DFT (PBEsol) gives Zn₄ZrSb₂As₂ (No. 123) (biaxially strained by -1.5% in the (001) plane) a density of electronic states g(E) within roughly 0.2 eV on either side of the Fermi level of 0.323 states/eV per atom and an avg. in-plane stress (+ = tension) of -1.997 GPa.
MS2 predicts that LiPdGa6 (P4/mmm) has a density of electronic states g(E) within roughly 0.2 eV on either side of the Fermi level of 0.271 states/eV per atom.
DFT (PBE) gives Sr₄Bi₂PN (No. 38) (remark: doubtful) a density of electronic states g(E) within roughly 0.2 eV on either side of the Fermi level of 0.301 states/eV per atom.
DFT (PBEsol) predicts that S (Pbam) (at 4.5 GPa) has a density of electronic states g(E) within roughly 0.2 eV on either side of the Fermi level of 0.383 states/eV per atom, an average band velocity magnitude at EF of 9.464 10⁵ m/s and a ΔH relative to P3221 of 144.4 meV per atom.
DFT-LDA predicts that B20 NiSi (No. 198) has a density of electronic states g(E) within roughly 0.2 eV on either side of the Fermi level of 0.320 states/eV per atom.
DFT-LDA predicts that TiReS2Te2 (P-6m2) (at 1 GPa) has a density of electronic states g(E) within roughly 0.2 eV on either side of the Fermi level of 0.772 states/eV per atom.
revPBE predicts that an atomically thin sheet of NbWS₂Se₂ (-1.6% in-plane biaxial strain) has a density of electronic states g(E) within roughly 0.2 eV on either side of the Fermi level of 0.546 states/eV per atom.
DFT (PBEsol) gives Au₃Ag₂Cu₂Al₂ (No. 156) (at p = 1.5 GPa) a density of electronic states g(E) within roughly 0.2 eV on either side of the Fermi level of 0.277 states/eV per atom.
DFT (PBEsol) gives VWSi4 (Cmmm) (+0.5% uniaxial strain along [100]) a density of electronic states g(E) within roughly 0.2 eV on either side of the Fermi level of 0.328 states/eV per atom, a strain energy per atom of 0.415 meV per atom and a longitudinal stress in uniaxial tension (+) or compression (−) of 2.155 GPa.
DFT (r2SCAN) gives TiNbC (No. 156) a density of electronic states g(E) within roughly 0.2 eV on either side of the Fermi level of 0.959 states/eV per atom and an average band velocity magnitude at EF of 2.662 10⁵ m/s.
DFT (PBEsol) predicts that SrCa₆Si (No. 123) (remark: doubtful: the k-mesh, or the interpolation on it, may be too coarse) has a density of electronic states g(E) within roughly 0.2 eV on either side of the Fermi level of 0.829 states/eV per atom.
DFT (PBEsol) gives Sr2HfRuO6 (I4/m) a density of electronic states g(E) within roughly 0.2 eV on either side of the Fermi level of 0.267 states/eV per atom and a spin polarisation near the Fermi level of -94.65 %.
DFT (PBE) predicts that MnCoPd₂ (No. 47) has a density of electronic states g(E) within roughly 0.2 eV on either side of the Fermi level of 0.840 states/eV per atom, an average band velocity magnitude at EF of 3.012 10⁵ m/s, a spin polarisation near the Fermi level of -63.08 % and a maximum atom-resolved spin moment of 3.724 μB.
DFT (PBE) predicts that Fe₂P (No. 225) has a density of electronic states g(E) within roughly 0.2 eV on either side of the Fermi level of 1.121 states/eV per atom, an average band velocity magnitude at EF of 3.137 10⁵ m/s, a spin polarisation near the Fermi level of -65.29 % and a maximum atom-resolved spin moment of 1.082 μB. Experiment gives Fe2P (P-62m) an ordered moment of 2.2 μB (for Fe, the largest, at the site with five P neighbours, by neutron diffraction).
MS2 gives CrMoAl₈ (No. 12) a density of electronic states g(E) within roughly 0.2 eV on either side of the Fermi level of 0.328 states/eV per atom, a spin polarisation near the Fermi level of 5.76 % and a maximum atom-resolved spin moment of 0.828 μB.
LDA+U predicts that Ba2FeNbO6 (P4/mmm) (+3% biaxial strain in the (001) plane) (remark: not the ground state) has a density of electronic states g(E) within roughly 0.2 eV on either side of the Fermi level of 0.049 states/eV per atom, a spin polarisation near the Fermi level of 49.91 %, a maximum atom-resolved spin moment of 4.238 μB, a strain energy per atom of 23.52 meV per atom and an avg. in-plane stress (+ = tension) of 9.347 GPa.
DFT-LDA gives AgP₂VSe₆ (No. 5) (remark: doubtful: the average over energy may be far from the value at the Fermi level itself, and can even change the other way) a density of electronic states g(E) within roughly 0.2 eV on either side of the Fermi level of 0.512 states/eV per atom.
DFT (r2SCAN) gives Fe₄Co₃Ni (No. 139) a density of electronic states g(E) within roughly 0.2 eV on either side of the Fermi level of 0.814 states/eV per atom, a spin polarisation near the Fermi level of -66.84 % and a maximum atom-resolved spin moment of 3.107 μB.
DFT (PBE) predicts that Nb₄TaN₅ (No. 187) (+2% uniaxial deformation along [0001], cell otherwise fixed) has a density of electronic states g(E) within roughly 0.2 eV on either side of the Fermi level of 0.082 states/eV per atom.
DFT (r2SCAN) predicts that HgSnAsBi (No. 160) (at p = 2 GPa) has a density of electronic states g(E) within roughly 0.2 eV on either side of the Fermi level of 0.394 states/eV per atom.
WC gives SiC (P63/mmc) a density of electronic states g(E) within roughly 0.2 eV on either side of the Fermi level of 0.117 states/eV per atom.
WC predicts that Pb₂Zr₂P₃Cl₃ (No. 187) (remark: doubtful) has a density of electronic states g(E) within roughly 0.2 eV on either side of the Fermi level of 0.506 states/eV per atom.
DFT (PBE) gives a sheet of SnMoTe4 a density of electronic states g(E) within roughly 0.2 eV on either side of the Fermi level of 0.719 states/eV per atom.
optB86b-vdW gives TiNbSi₂ (No. 71) (biaxially strained by -0.5% in the (001) plane) a density of electronic states g(E) within roughly 0.2 eV on either side of the Fermi level of 0.487 states/eV per atom and an average band velocity magnitude at EF of 5.405 10⁵ m/s.